At the PBE level, ordered In0.8Ga0.2As0.4P0.6 in I-4m2 shows a calculated density of 4.835 g/cm³, a mean NN distance of 2.562 Å, a lattice constant a of 4.213 Å, a unit-cell parameter c of 29.86 Å and a mean P-site bond distance (CN = 4) of 2.581 Å.
At the PET-OMat-S (machine-learned potential) level, NiAl2O4 spinel shows a bulk modulus K of 186 GPa.
At the PBE level, CuYS2 in I-42d shows a bulk modulus K of 60 GPa.
According to PBEsol, rock-salt ScN in Fm-3m (uniaxial strain ε = +1.2% along [110]) has a lowest zone-centre optic mode frequency (negative when imaginary) of 283.8 cm⁻¹.
According to PBE, Ti6ZnSn in P-6m2 (under biaxial strain of +0.5% in the (11-20) plane) has a V/N of 17.4 Å³ per atom.
According to MACE-MPA-0 (machine-learned potential), hcp Cu (under biaxial strain of +2% in the (11-20) plane) has a strain-induced change in total energy of 6.151 meV/atom and an average in-plane normal stress (+ tensile, − compressive) of 4.107 GPa.
At the PBE level, ordered Mg0.5Zn0.5TeO4 in P2 shows a theoretical band gap of 1.16 eV.
According to PBE, ordered Zn0.5Hg0.5Te in R3m (+2% (0001) biaxial strain, out-of-plane dimension fixed) has a mean NN distance of 2.754 Å, a minimum first-shell distance around Te of 2.684 Å and a distance from Te to its farthest first-shell neighbor of 2.877 Å.
In experiments on Zn2SiO4 (R-3), the volume is 12.42 Å³/atom (diffraction). At the rigid-ion Morse (force field) level, Zn2SiO4 in I4/mmm shows a V/N of 9.5 Å³ per atom.
In the lab, SiO2 (P42/mnm) at ambient pressure shows an optical gap of 8.75 eV (single crystal, 290 K, optical absorption threshold). At the HSEsol level, SiO2 in P41212 (P = 4 GPa) shows a theoretical lowest direct bandgap of 7.660 eV.
In experiments on unstrained InAs (cubic, F-43m), the band gap is 0.36 eV (300 K). According to B3PW91, InAs (+2.4% (111) biaxial strain, out-of-plane dimension fixed) (remark: doubtful: the step to a band edge, which was taken from another method's bands, may not hold here) has a theoretical lowest direct bandgap of 0.471 eV.
At the r2SCAN+D4 level, ordered InSe0.75S0.25 in P3m1 shows a harmonic mean of the directional hole effective masses of 0.217 m_0.
At the PBEsol level, Cd3In2SnO8 in Cm (+0.8% biaxial strain in the (010) plane) shows a strain-induced change in total energy of 0.639 meV/atom and an average in-plane normal stress (+ tensile, − compressive) of 1.040 GPa.
According to PBEsol, Y3Cu2 in P63/m (under biaxial strain of +1% in the (11-20) plane) has a density of states N(E) averaged over approximately E_F ± 0.2 eV of 1.146 states/eV per atom, a strain-induced change in total energy of 0.647 meV/atom and an average in-plane normal stress (+ tensile, − compressive) of 0.592 GPa.
At the PBE level, Ba2SrTi3O9 in P4mm (remark: without LO-TO splitting) shows a highest phonon wavenumber at q = 0 (without LO–TO splitting) of 790 cm⁻¹.
According to MACE-MPA-0+D3(BJ) (machine-learned potential), thenardite (Na2SO4) in Fddd (under biaxial strain of +1.5% in the (001) plane) has a strain-induced change in total energy of 1.692 meV/atom and an average in-plane normal stress (+ tensile, − compressive) of 1.355 GPa.
According to AM05, TaP in P-6m2 has a V/N of 15.4 Å³ per atom.
In the lab, GaSe (P63/mmc) at ambient pressure shows a volume of 24.24 Å³/atom (diffraction). At the LDA level, β-GaSe in P63/mmc (P = 1.5 GPa) shows a V/N of 22.6 Å³ per atom.
At the PBEsol level, IrCoNiPdSi8 in R3m shows a density of states N(E) averaged over approximately E_F ± 0.4 eV of 0.233 states/eV per atom.
At the MACE-MPA-0+D3(BJ) (machine-learned potential) level, ordered GaTe0.5Se0.5 in P-6m2 (uniaxial strain ε = -3% along [1-100]) shows a V/N of 26.5 Å³ per atom.
At the PBE+U level, CdV2As2O10 in Fdd2 shows a V/N of 12.4 Å³ per atom.
According to PBE+D3(BJ), ordered In0.75Ga0.25Te0.5Se0.5 in P3m1 (under biaxial strain of +0.5% in the (0001) plane) has a V/N of 31.3 Å³ per atom.
At the PBEsol level, TlGaPAs in Pmm2 (-1.5% biaxial strain in the (001) plane) shows a lowest zone-centre optic mode frequency (negative when imaginary) of 45.48 cm⁻¹.
According to HSE06, Cs2Sc2SO3 in R-3m has a theoretical lowest direct bandgap of 4.073 eV.
At the WC level, Mg6AuAg in P4/mmm (in the unit cell of Mg6AuCu) shows a density of states N(E) averaged over approximately E_F ± 0.2 eV of 0.327 states/eV per atom.
At the GW (G0W0 from PBE) level, InGaAlN3 in P3m1 shows a theoretical band gap of 1.46 eV.
At the optB88-vdW level, CrVS4 in P2/m shows a net magnetic moment μ of 0.00 μ_B/atom.
At the LDA level, TaPtNi2Si4 in Pm (remark: doubtful: it includes the strain energy of another functional's geometry) shows an E_form of -0.41 eV per atom.
According to LDA, NaSbF4 in R-3m has a Hill shear modulus of 28.06 GPa, a VRH-averaged elastic modulus E of 73.31 GPa, a C11 of 126.7 GPa, a C12 of 61.36 GPa and a C13 of 38.02 GPa.
At the PBEsol level, ScHfNi4 in F-43m shows an E_form of -0.52 eV per atom.
At the PET-MAD-S 1.6 (machine-learned potential) level, Ga6P2AsSb3 in Pm (remark: without LO-TO splitting) shows a highest phonon wavenumber at q = 0 (without LO–TO splitting) of 335 cm⁻¹.
According to PBE0@PBE, ZrSi2O6 in C222 (under biaxial strain of +3% in the (001) plane) has a theoretical band gap of 7.41 eV.